First-principles data

[r²SCAN+rVV10] As1 In1: magnetic moment per atom = 0.0 Bohr magnetons per atom
[r²SCAN+rVV10] Ge1 Hg1 Sb2 (space group I-42d, No. 122), (213) facet: specific surface energy = 0.6 J/m²
[r²SCAN+rVV10] S3 Ti1 (space group P21/m, No. 11): average volume per atom = 19 Å^3/atom [experimental value: volume 18.12 Å³/atom (293 K, diffraction)]
[r2SCAN] As2 S1 Sc3 (space group P-3m1, No. 164), (10-12) facet: specific surface energy = 0.7 J/m²
[the study of a defect (r²SCAN, against HSE06's band edges)] C1 Hf2 N4 (space group P-3m1, No. 164), platinum substituting for hafnium (Pt_Hf): defect formation energy at mid-gap under the most favorable growth conditions = 4.26 eV
[r2SCAN] C1 Ga1 Ta3 (space group Cmcm, No. 63): E_form = -0.6 eV per atom
[r2SCAN] N48 Ni1 W23 (space group C2, No. 5): theoretical band gap E_g = 0.2 eV
[HSE06] Cu3 Na1 O2 (space group Ibam, No. 72): theoretical band gap E_g = 2.3 eV